Simulation summary

Calculations on Cs₁₂Ag₅BiAuTa₅Te₂₀Se₄ [F222] with r²SCAN yield a cell volume per atom of 41 Å³/atom.

With r²SCAN, we obtain for the Y-Mg-Ni compound YMg₂Ni [Cmcm] a cell volume per atom of 22 Å³/atom.

Calculations on r-BS [R3̄m] with rev-vdW-DF2 yield a cell volume per atom of 14 Å³/atom.

With HSEsol, we obtain for magnesium cadmium tin selenide (Mg₅Cd₂₄SnSe₃₀) [C2] a cell volume per atom of 28 Å³/atom.

With r2SCANh, we obtain for Na₂BaCuGaSi₃ [Pmn2₁] a cell volume per atom of 24 Å³/atom.

Calculations on SiB₃₈N₃₇ [P3] with r²SCAN yield a cell volume per atom of 11 Å³/atom.

Experimentally, Ca2Al2SiO7 (P-421m) has a volume of 12.57 Å³/atom (diffraction). Calculations on Ca₂Al₂SiO₇ [Cc] with r²SCAN yield a cell volume per atom of 13 Å³/atom.

Calculations on yttrium plutonium nitride (YPuN₂) [R3̄m] with r²SCAN yield a cell volume per atom of 15 Å³/atom.

Calculations on NaSiB₃ [R3̄m] with r2SCAN+rVV10 yield a cell volume per atom of 12 Å³/atom.

Calculations on ScZr2C2O2 [R-3m] with r²SCAN yield a cell volume per atom of 12 Å³/atom.

With r2SCAN+rVV10, we obtain for Ta2SbSe2 [P21/m] a cell volume per atom of 21 Å³/atom.

Calculations on lithium yttrium hydride (LiYH₄) [Pban] with r²SCAN yield a cell volume per atom of 11 Å³/atom.